When TaSiC$_2$ [P3m1, #156] is calculated with DFT (PBEsol), the lattice parameter a is 3.203 Å, the cell length c is 21.86 Å, the mass density is 7.973 g/cm3 and the avg. NN distance r$_{NN}$ is 1.960 Å.
When LaCd4 [I4/mmm] is calculated with PET-OMAD-S (machine-learned potential), the volume per atom is 24.9 Å³/atom.
We ran rev-vdW-DF2 on WOSe [P-6m2] (-3% uniaxial strain along [0001]) (remark: without LO-TO splitting) and found that its highest optical phonon frequency at Γ is 672 cm⁻¹.
When Sn$_2$AuPd$_2$Cu [P$\bar{3}$m1, #164] (at 7.5 gigapascals) is calculated with DFT (PBE), the volume per atom is 16.7 Å³/atom.
When NaBaTiBiO6 [F-43m] (-2% uniaxial strain along [001]) is calculated with DFT (PBE), the volume per atom is 13.5 Å³/atom.
When cubic double perovskite MoFeBa$_2$O$_6$ (at 4.5 gigapascals) is calculated with DFT (PBE), the calculated band gap E$_g$ is 0.00 eV.
We ran PET-OMat-S (machine-learned potential) on CaSnPbCl6 [P312] (+2.4% biaxial strain in the (0001) plane, other dimensions held) and found that its energy relative to the unstrained structure is 7.183 meV atom⁻¹ and its average in-plane stress (tensile positive) is 1.477 GPa.
Experiment gives unstrained BAs (F-43m) a volume of 13.63 Å³/atom (diffraction). When cubic BAs (-2.4% (001) biaxial strain) is calculated with DFT (PBE), the volume per atom is 13.5 Å³/atom.
When unstrained PtFe (P4/mmm) is measured, the net moment is 1.7 μB/atom. When L10 PtFe (+0.5% (001) biaxial strain) is calculated with DFT-LDA, the net spin moment is 1.54 μB/atom.
When wurtzite GaAs [P63mc] is calculated with Tersoff (force field), the C44 is 38.26 GPa.
When FeSr$_2$TeO$_6$ [I4/m, #87] is calculated with DFT (PBEsol), the volume per atom is 12.7 Å³/atom.
When Al$_3$Ga$_3$NAs$_5$ [Pmm2, #25] is calculated with PET-OMAD-S (machine-learned potential), the enthalpy of formation is -0.28 eV per atom.